Computed values

formula; space group; theory; result; observed
monoclinic Na6Ge2O7; C2/c; HSE; calculated band gap 4.66 eV; -
rhombohedral Li7N2Cl; R-3m; r²SCAN; "ρ_calc 1.58 g cm⁻³; energy relative to competing phases 1 meV/atom; cohesion energy 2.97 eV atom⁻¹"; -
BiFeO3; P4mm; r²SCAN; volume per atom 13.2 A^3/atom; BiFeO3 (R3c): volume 12.47 Å³/atom (295 K, diffraction)
orthorhombic NaH2PO4; Fdd2; PBE0; E_f -1.86 eV atom⁻¹; NaH2PO4 (P21/c): formation enthalpy -1536.8 kJ/mol, or -1.991 eV/atom (298 K)
PbSiO3; P21/c; r²SCAN; volume per atom 15.5 A^3/atom; PbSiO3 (P2/c): volume 14.93 Å³/atom (diffraction)
CuSb; P63/mmc; r2SCAN+rVV10; E_f 0.03 eV atom⁻¹; -
tetragonal NaMn4AsTe3; P4mm; r2SCAN+rVV10; "largest site-resolved magnetic moment 4.03 Bohr magnetons; magnetization 0.00 T; energy of the lowest non-ferromagnetic order relative to the ferromagnetic state -361 meV per magnetic atom"; -
monoclinic KCuRu2O6; C2/m; r2SCAN+rVV10; volume per atom 14.2 A^3/atom; -
YMgTl; P63mc; r²SCAN; magnetic moment 0.00 μB/atom; -
rhombohedral HoScS3; R32; GGA-PBEsol; E_f -2.00 eV atom⁻¹; -
cubic TiTc2Mn; Fm-3m; r²SCAN; "largest site-resolved magnetic moment 2.96 Bohr magnetons; magnetization 0.00 T; unsigned degree of spin polarisation at EF 0.0 %; energy of the lowest non-ferromagnetic order relative to the ferromagnetic state -56 meV per magnetic atom"; -
rhombohedral Ba2OSe; R-3m; r2SCAN+rVV10; volume per atom 27.6 A^3/atom; -
rhombohedral CaMgP2Se6; R-3; r2SCAN+rVV10; E_f -0.86 eV atom⁻¹; -
Lu2BeTiO6; Pc; r2SCANh; magnetic moment 0.00 μB/atom; -
orthorhombic ThMoB4; Cmmm; GGA-PBE; volume per atom 11.4 A^3/atom; volume 11.35 Å³/atom (diffraction)
monoclinic Ni2CoO2(BO3); P2/m; r²SCAN; "largest site-resolved magnetic moment 1.62 Bohr magnetons; magnetization 0.00 T; energy of the lowest non-ferromagnetic order relative to the ferromagnetic state -9 meV per magnetic atom"; -